Formula & Space group & Case & experimental value & Theory & Remark & Result \\
\hline
CdHgZn2Se4 & P3m1 & +2% biaxial strain in the (11-20) plane & - & Stillinger-Weber (force field) & - & total energy per atom referenced to zero strain 6.408 meV/atom; average in-plane stress (σ$_{xx}$ + σ$_{yy}$)/2 (tensile > 0) 2.022 GPa \\
SmRuSi & P4/nmm, tetragonal & (001)-plane biaxial strain: +0.8% & unstrained SmRuSi (P4/nmm): saturation moment per atom 0.05 μB (magnetization) & LDA (VWN) & - & net spin moment 2.0 μB per atom \\
HfSnO$_4$ & Pmc2$_1$, orthorhombic & - & - & DFT-PBEsol & doubtful & b 9.511 Å; c-axis length 5.999 Å \\
InGa3As4 & Amm2 & +4.5% biaxial strain in the (001) plane & - & DFT-PBEsol & - & total energy per atom referenced to zero strain 26.31 meV/atom; average in-plane stress (σ$_{xx}$ + σ$_{yy}$)/2 (tensile > 0) 3.780 GPa \\
In$_2$AlN$_2$Sb & P3m1, trigonal & - & - & DFT (r2SCAN) & - & atomic volume 19 Å3/atom \\
CdSe (cadmium(II) selenide) & P6$_3$/mmc, hexagonal & - & CdSe (P63mc): volume 28.05 Å³/atom (diffraction) & LAK & - & atomic volume 25 Å3/atom \\
HfZrTi2N4 & Pmmm & - & - & DFT-PBEsol & - & atomic volume 11 Å3/atom \\
ordered Ge$_{0.25}$Sn$_{0.75}$O & P4mm, tetragonal & - & - & rev-vdW-DF2 & - & formation enthalpy -1.4 eV/atom \\
WMo$_2$S$_6$ & Cm, monoclinic & (001)-plane biaxial strain: +3% & - & PBE0@PBE & - & calculated band gap 1.5 eV \\
Sc3InN4 & Cmmm & - & - & PBE0 & - & calculated band gap 2.5 eV \\
Sc2InAlN4 & C2/m & - & - & PET-OMat-S (machine-learned potential) & - & formation enthalpy -1.1 eV/atom \\
SrTiO$_3$ (strontium titanium oxide) & P6$_3$/mmc, hexagonal & - & SrTiO3 (Pm-3m): volume 11.91 Å³/atom (diffraction) & rigid-ion Morse (force field) & - & atomic volume 13 Å3/atom \\
Zr$_3$Al & Pm$\bar{3}$n, cubic & same cell size and shape as Nb$_3$Al & - & DFT-PBEsol & - & isotropic aggregate V$_P$ 6.379 km s⁻¹; speed of sound (shear waves, polycrystal) 3.205 km s⁻¹; θ$_D$ from the mean sound velocity 416.1 K \\
ZnN$_2$O$_6$ & Pa$\bar{3}$, cubic & under uniaxial strain of +1.5% in the [111] direction & - & PET-MAD-S 1.6+D3(BJ) (machine-learned potential) & - & total energy per atom referenced to zero strain 0.456 meV/atom; σ (uniaxial, tension positive) 0.875 GPa \\
PtNiSi & F$\bar{4}$3m, cubic & P = 20 GPa & - & AM05 & - & DOS within ~0.2 eV of E$_F$ 0.535 states/eV per atom; average v$_F$ 7.349 10⁵ m/s \\
Rb$_3$Fe$_4$Ge$_{16}$ & I4/mmm, tetragonal & - & - & DFT-PBE & - & unit-cell edge length a 6.501 Å; c-axis length 22.45 Å \\
ordered NiSi$_{0.25}$Ge$_{0.75}$ & Pm, monoclinic & (010)-plane biaxial strain: +2.4% & - & DFT-PBE & - & unit-cell edge length a 5.483 Å; b 3.314 Å; c-axis length 5.939 Å; calculated density 7.396 g/cm^3; ⟨d$_{NN}$⟩ 2.350 Å; minimum first-shell coordination distance d$_{min}$ of Si 2.291 Å \\
ordered Si$_{0.5}$Ge$_{0.5}$O$_2$ & Cmmm, orthorhombic & - & - & MACE-MPA-0 (machine-learned potential) & - & atomic volume 9 Å3/atom \\
Sr2ZrTiO6 & Amm2 & at 4 GPa & - & DFT-PBEsol & doubtful & harmonic mean of the directional hole effective masses 1.341 m_e \\
TaNbN & P4/nmm & -2% biaxial strain in the (110) plane & - & DFT-PBEsol & - & lattice strain perpendicular to the (110) planes 1.401 % \\
Co$_2$AgPd & P2/m, monoclinic & ferromagnetic & - & DFT-PBEsol & - & unit-cell edge length a 4.576 Å; b 2.656 Å; c-axis length 4.605 Å; calculated density 10.45 g/cm^3; ⟨d$_{NN}$⟩ 2.646 Å; angle between the a and c axes of the conventional cell 109.5 ° \\
Th$_2$N$_2$Te & I4/mmm, tetragonal & - & - & DFT (LDA) & without LO-TO splitting & highest phonon wavenumber at q = 0 (without LO–TO splitting) 549 cm-1 \\
HfSnSe$_4$ & P$\bar{3}$m1, trigonal & (0001)-plane biaxial strain: +1.6% & - & PBE+D3(BJ) & - & calculated band gap 0.3 eV \\
ZnSnO$_2$ & P4mm, tetragonal & - & - & DFT (LDA) & doubtful & effective mass of electrons 0.33 m_e \\
ordered Ti$_{0.5}$Hf$_{0.5}$ & Pmm2, orthorhombic & - & - & PET-MAD-S 1.6 (machine-learned potential) & - & formation enthalpy 0.0 eV/atom \\
B$_5$N$_3$As$_2$ & Imm2, orthorhombic & - & - & PET-OMat-S (machine-learned potential) & - & formation enthalpy -0.2 eV/atom \\
SrCo$_3$Sn$_4$O$_{12}$ & Im$\bar{3}$, cubic & - & - & PBE+U & - & net spin moment 0.1 μB per atom \\
TlGa$_3$AlSb$_5$ & R3m, rhombohedral & - & - & PET-MAD-S 1.6+D3(BJ) (machine-learned potential) & - & formation enthalpy -0.1 eV/atom \\
HfZr$_2$WF$_{12}$ & R$\bar{3}$m, rhombohedral & - & - & DFT-PBE & doubtful: it includes the strain energy of another functional's geometry & formation enthalpy -2.9 eV/atom \\
Pt2VPdGe2Si2 & Pm & - & - & MACE-MPA-0 (machine-learned potential) & - & frequency of the lowest Γ-point optical mode (negative values denote imaginary frequencies) 60.94 cm-1 \\
HfZr$_2$NbN$_4$ & Cmmm, orthorhombic & (001)-plane biaxial strain: +1.5% & - & DFT-PBEsol & - & DOS within ~0.2 eV of E$_F$ 0.363 states/eV per atom; total energy per atom referenced to zero strain 8.265 meV/atom; average in-plane stress (σ$_{xx}$ + σ$_{yy}$)/2 (tensile > 0) 7.865 GPa \\
Cd$_3$SeTe$_2$ & C222, orthorhombic & (100)-plane biaxial strain: -4.5% & - & DFT-PBE & - & atomic volume 29 Å3/atom \\